DFT results

With PET-OMAD-S (machine-learned potential), we obtain for Cs2CoS2F (P-3m1) (+1.5% uniaxial strain along [0001]) a volume of 21.2 Å³ per atom. Calculations on ScPt2Zn3 (P6/mmm) (ε_biax = -0.5% in the (0001) plane) with r2SCAN meta-GGA yield a volume of 16.0 Å³ per atom. Calculations on ScZnAlO4 (R3m) (+1.2% uniaxial strain along [0001]) with rVV10 yield a volume of 11.3 Å³ per atom. With DFT (PBEsol), we obtain for Ba2HfS4 (I4/mmm) a volume of 26.6 Å³ per atom. With OFR2, we obtain for CdY2ScC (P4/mmm) a volume of 21.8 Å³ per atom. With DFT-LDA, we obtain for CsLiTeCl6 (P312) a volume of 30.1 Å³ per atom. With rVV10, we obtain for HgO (P3221) (uniaxial strain ∥ [0001]: +0.8%) a volume of 17.1 Å³ per atom. When unstrained HgO (Imm2) is measured, the volume is 16.13 Å³/atom (diffraction). With DFT (PBEsol), we obtain for Nb8AgPd3 (C2/m) a volume of 16.5 Å³ per atom. With r2SCAN meta-GGA, we obtain for SrCaMgPBi (Cmc21) a volume of 29.4 Å³ per atom. Calculations on SrAg4Sb2 (R-3m) (uniaxial strain ∥ [11-20]: +2%) with PET-OMat-S (machine-learned potential) yield a volume of 24.1 Å³ per atom. When unstrained SrAg4Sb2 (R-3m) is measured, the volume is 23.19 Å³/atom (295 K, diffraction). Calculations on BaSrTiSeS3 (P21) with HSE06 hybrid DFT (remark: doubtful: two programs disagree under PBEsol) yield a volume of 28.4 Å³ per atom. Calculations on wurtzite BP (P63mc) (+1% biaxial strain in the (10-10) plane) with PBEsol+D3(BJ) yield a volume of 11.7 Å³ per atom. In the lab, unstrained BP (F-43m) shows a volume of 11.77 Å³/atom (diffraction). Calculations on LaAu2Zn2 (I4/mmm) (+0.5% uniaxial strain along [001]) with r2SCAN meta-GGA yield a volume of 20.9 Å³ per atom. With GFN1-xTB (tight binding), we obtain for Ga7P6As (R3m) a volume of 22.7 Å³ per atom. With MACE-MPA-0 (machine-learned potential), we obtain for TiAuGa (F-43m) (ε_biax = -3.6% in the (001) plane) a volume of 18.7 Å³ per atom. With GAM, we obtain for TaZrC (P31m) a volume of 15.1 Å³ per atom. With DFT (PBEsol), we obtain for Ba5Sb4O15 (P-3m1) a volume of 14.3 Å³ per atom. Calculations on ordered Ga0.75Al0.25Sb (Amm2) (uniaxial strain ∥ [001]: -1.2%) with SOGGA yield a volume of 28.3 Å³ per atom. Calculations on VPd2Ag (P4/mmm) with HSE06 hybrid DFT yield a volume of 15.0 Å³ per atom. Calculations on In4Se3S2 (C2/m) with HSE06 hybrid DFT yield a volume of 24.8 Å³ per atom. With PET-OMat-S (machine-learned potential), we obtain for ordered Zn0.2Cd0.8S0.4Se0.6 (Imm2) a volume of 27.0 Å³ per atom. Calculations on Rb3CuI2 (Immm) (+1% biaxial strain in the (001) plane) with SG4 yield a volume of 48.6 Å³ per atom. Calculations on ordered Mg0.25Zn0.75S0.5Te0.5 (R3m) with r2SCAN meta-GGA yield a volume of 25.0 Å³ per atom. With TM, we obtain for NbWMoSi6 (Fmm2) a volume of 13.6 Å³ per atom.